Calculations on Cs2MgBr4 (space group I4/mmm) with r²SCAN+rVV10 yield a shear modulus μ of 7 GPa and a Young's modulus of 19 GPa.
Calculations on zinc metagermanate ilmenite with DFT-HSE06 yield a magnetization M of 0.0 μ_B/atom.
Calculations on the (010) Ru3As2P surface (space group Pnma, #62) with DFT-r2SCAN yield a r2SCAN molecular adsorption energy of H2O of -0.46 eV.
Calculations on YNbO4 (yttrium niobate) (space group I4_1/amd, #141) with DFT-HSE06 yield a calculated E_gap of 5.7 eV. Experimentally, YNbO4 (C2/c) has a band gap of 4.4 eV (transmittance).
With DFT-r2SCAN, we obtain for Ni6PtO8 (space group Fm-3m) an average volume per atom of 10 Å³/atom.
Calculations on Ti2WC3 (space group P-3m1, #164) with DFT-r2SCAN yield a shear modulus μ of 220 GPa and a Young's modulus of 531 GPa.
With r²SCAN+rVV10, we obtain for Sb2SeS2 (space group C2/m, #12) a hydrogenic acceptor level depth EA − EV of 15.0 meV, an orbit radius of an acceptor-bound hole in the hydrogenic model of 16.2 angstrom, a donor level depth EC − ED (hydrogenic model) of 9.6 meV, an effective Bohr radius of a hydrogenic donor of 25.0 angstrom and a static dielectric constant for point-charge screening of 31.0.
Calculations on the (010) surface of CoPd (space group Cmcm) with RPBE yield a surface energy of 1.4 J/m².
With DFT-r2SCAN, we obtain for Th3UC4 (space group Cmmm, #65) a bulk modulus of 135 GPa.
With DFT-r2SCAN, we obtain for Zr2Au2C (space group P-3m1, #164) a bulk modulus of 141 GPa.
Calculations on Ti30W7N39 (space group P-31m) with DFT-r2SCAN yield a magnetization M of 0.0 μ_B/atom.
With DFT-r2SCAN, we obtain for Na2Sc2SnS6 (space group C2/m, #12) a shear modulus μ of 28 GPa and a Young's modulus of 69 GPa.